| crystal | symmetry | case | experimental value | method | remark | result |
|---|---|---|---|---|---|---|
| Ti2Ta2Ru2Co3Ni3 | R3m | 1 + 1 superlattice | - | MACE-MPA-0 (machine-learned potential) | - | elastic constant C44 72.15 GPa; Poisson's ratio (Hill average) 0.343; longitudinal speed of sound in a polycrystal 5.489 km/s; transverse speed of sound in a polycrystal 2.685 km/s; elastic Debye temperature 377.9 K |
| Zr2C (dizirconium carbide) | P-3m1 | - | - | GGA-PBEsol | - | density of states within about 0.4 eV of the Fermi level 0.830 states/eV per atom |
| WB2 (tungsten diboride) | R-3m | - | WB2 (P6/mmm): volume = 8.03 Å³/atom (diffraction) | r²SCAN+SOC | - | volume 9.5 Å³/atom |
| Al2AsP | P-6m2 | 3 + 3 superlattice | - | LAK | - | formation energy -0.24 eV/atom |
| MoO3 (molybdenum trioxide) | P6_3 | - | MoO3 (orthorhombic alpha-MoO3, Pnma): band gap = 3.2 eV | DD-r²SCANH | - | calculated band gap 4.09 eV |
| Co2PtPdCuSi | Pmm2 | superlattice, 1/1 stacking | - | GGA-PBEsol | - | density of states within about 0.4 eV of the Fermi level 0.968 states/eV per atom; spin polarisation near the Fermi level -63.86 %; largest spin moment on one atom 1.287 μB |
| ZrTaNbN | P4mm | 1 + 1 superlattice | - | DFT-LDA | - | calculated band gap 0.00 eV |
| LaNi2In | Pmma | - | - | r²SCAN | - | volume 19.3 Å³/atom |
| SnTeSe | P-3m1 | 4 + 4 superlattice | - | rev-vdW-DF2 | - | density of states within about 0.4 eV of the Fermi level 0.520 states/eV per atom |
| CaTlSCl | - | sheet, 2L, parallel, top-layer Tl over bottom-layer S | - | DFT-LDA | - | calculated band gap 0.90 eV |
| ordered Cs0.5Rb0.5AgCdSe2 | P-4m2 | superlattice, 2/2 stacking | - | HSE | - | volume 29.0 Å³/atom |
| CuHg2GaSe4 | I-42m | - | - | GGA-PBEsol | - | volume 25.2 Å³/atom |
| Ti4CoCuAl4 | P4mm | superlattice, 2/2 stacking | - | HSE | - | calculated band gap 0.00 eV |
| La2Ni4InPb | Pmm2 | superlattice, 1/1 stacking | - | PET-OMat-S (machine-learned potential) | - | formation energy -0.40 eV/atom |
| PbZnSeTe | - | sheet, two layers, turned 180°, Se over Zn | - | rVV10 | doubtful | electron affinity 4.58 eV |
| Ta2V | P4/mmm | - | - | HSE | - | formation energy 0.02 eV/atom |
| CsKCeI5Br | Cm | superlattice, 2/2 stacking | - | r²SCAN | doubtful | hole mass (harmonic mean over directions) 1.466 m_e |
| AgCuCdSnSe2S2 | P-4 | 2 + 2 superlattice | - | HSE | - | median energy of the optical transitions 4.601 eV |
| BaC2 (barium carbide) | C2/m | - | - | HSE | - | mean distance from Ba to its 9 nearest neighbours 3.100 Å |
| IrRhGe2 | Pmc2_1 | superlattice, 1/1 stacking | - | GGA-PBEsol | - | formation energy -0.46 eV/atom |
| Fe4Pt6CoNi | P4/mmm | superlattice, 2/2 stacking | - | GGA-PBEsol | - | formation energy -0.16 eV/atom |
| B11 TiAg | - | - | formation enthalpy = -0.01658 eV/atom (powder, direct synthesis calorimetry) | SCAN | doubtful: it includes the strain energy of another functional's geometry | formation energy -0.09 eV/atom |
| HfAg | P4/nmm | - | - | MACE-MPA-0 (machine-learned potential) | - | volume 19.4 Å³/atom |
| LaNiGe2 | Cmcm | - | - | r²SCAN | - | formation energy -0.81 eV/atom |